[HSE06] SrCrO4 [I41/amd], on the lattice of CaCrO4: calculated band gap = 3.71 eV [measured: unstrained SrCrO4 (P21/c): band gap = 2.44 eV (powder, UV-visible diffuse reflectance)]
[HISS] CaPd2P4 [I4/mmm]: volume = 18.8 Å³/atom
[PET-OMAD-S (machine-learned potential)] GeSn [Pmna, #53]: volume = 28.3 Å³/atom
[PBEsol] SrCuSeF [P4/nmm, #129], in the unit cell of SrCuSF (remark: without LO-TO splitting): highest zone-center phonon = 340 cm-1
[r²SCAN+D3(BJ)] VIr₂Zn [P4/mmm, #123], external pressure of 2 GPa: density of states within about 0.2 eV of the Fermi level = 0.709 states/eV per atom, mean Fermi velocity = 5.155 10⁵ m/s
[r2SCAN] cinnabar-type CdTe [P3121], +1% uniaxial strain along [1-100]: mean transverse strain = -0.297 %
[PBEsol] Li₂TlGaTe₄ [I4̄, #82]: hole mass (harmonic mean over directions) = 0.364 m_e, shear modulus (Hill average) = 10.46 GPa, Young's modulus (Hill average) = 27.72 GPa, elastic constant C11 = 34.30 GPa, elastic constant C12 = 19.77 GPa
[r2SCAN] C49 zirconium disilicide, -1% (001) biaxial strain: longest distance from Zr to its first shell of neighbours = 2.948 Å, strain normal to the (001) plane = 0.558 %
[r2SCAN] silver monofluoride [P6₃/mmc, #194], +2.4% biaxial strain in (0001), no Poisson relaxation: calculated smallest direct gap = 0.710 eV [measured: unstrained AgF (Fm-3m): smallest direct gap = 4.63 eV (single crystal, direct transition at zone centre)]
[HISS+SOC] La₂SrIn [P4/mmm, #123] (remark: doubtful): density of states within about 0.2 eV of the Fermi level = 1.318 states/eV per atom
[r2SCAN] TiMoPtCu [Pmmm, #47]: formation energy = -0.32 eV/atom
[PBEsol] ZrTiSi₂ [Amm2, #38]: volume = 16.0 Å³/atom